When In3S4 (Cmmm) (uniaxially strained by -1% along [010]) is calculated with BEEF-vdW, the volume is 24 Å³ per atom. In experiments on unstrained In3S4 (Fd-3m), the volume is 22.02 Å³/atom (diffraction).

We ran optB88-vdW on Te3Y8 (R-3m) (at p = 8 GPa) and found that its D(E) averaged from about 0.4 eV below to about 0.4 eV above EF is 1.016 states/eV per atom.

When MoO12Sc6 (R-3) is calculated with PBEsol, the formation energy from the elements is -3.3 eV/atom.

We ran r2SCAN on CrIr2 (C2/m) and found that its formation energy from the elements is -0.1 eV/atom.

We ran MACE-MPA-0 (machine-learned potential) on ZnSiPSb (Cc) (on the lattice of ZnSiPAs) and found that its bulk modulus B0 is 123 GPa.

When HgSn4S2Te3 (I4/mmm) is calculated with r2SCAN, the D(E) averaged from about 0.2 eV below to about 0.2 eV above EF is 0.290 states/eV per atom.

We ran PBEsol on Co8Ir (I4/mmm) (at p = 16 GPa) and found that its magnetization M is 1.3 μ_B/atom.

When As2Ba4NPZn2 (Pm) (ε_biax = -0.5% in the (001) plane) is calculated with BLYP+D3(BJ), the directionally averaged hole effective mass (harmonic mean) is 0.264 m0.

When Mo3Si2 (P4/mbm) is calculated with r2SCAN, the D(E) averaged from about 0.2 eV below to about 0.2 eV above EF is 0.593 states/eV per atom, the Voigt–Reuss–Hill shear modulus is 99.17 GPa, the E_VRH is 261.9 GPa, the single-crystal elastic constant C11 is 341.3 GPa, the single-crystal elastic constant C12 is 224.1 GPa and the single-crystal elastic constant C13 is 183.8 GPa.

We ran HSE06 on K2O6TiZr (Cm) (remark: doubtful) and found that its directionally averaged hole effective mass (harmonic mean) is 4.724 m0.

We ran PET-MAD-S 1.6+D3(BJ) (machine-learned potential) on SiSe2 (I-42d) and found that its Voigt–Reuss–Hill shear modulus is 19.29 GPa, its E_VRH is 47.36 GPa, its single-crystal elastic constant C11 is 52.38 GPa, its single-crystal elastic constant C12 is 2.79 GPa, its single-crystal elastic constant C13 is 28.57 GPa and its single-crystal elastic constant C33 is 49.13 GPa.

We ran MS0 on SeZr (P-62m) and found that its volume is 23 Å³ per atom.

We ran PBEsol on Na3Te4V (R3m) and found that its Voigt–Reuss–Hill shear modulus is 3.63 GPa, its E_VRH is 10.28 GPa, its single-crystal elastic constant C11 is 25.15 GPa, its single-crystal elastic constant C12 is 17.07 GPa, its single-crystal elastic constant C13 is 19.17 GPa and its single-crystal elastic constant C33 is 23.43 GPa.

We ran LDA on CZr2 (P-3m1) and found that its D(E) averaged from about 0.2 eV below to about 0.2 eV above EF is 0.704 states/eV per atom and its mean magnitude of the group velocity on the Fermi surface is 2.871 10⁵ m/s.

When Ge2HgMgP4 (I-4) (uniaxially strained by +2.4% along [001]) is calculated with PBEsol+D3, the directionally averaged hole effective mass (harmonic mean) is 0.206 m0, the strain energy is 2.063 meV atom⁻¹ and the applied uniaxial stress (σ > 0 for tension) is 1.339 GPa.

When CrPd3 (I4/mmm) (at p = 5 GPa) is calculated with LAK, the magnetization M is 0.8 μ_B/atom.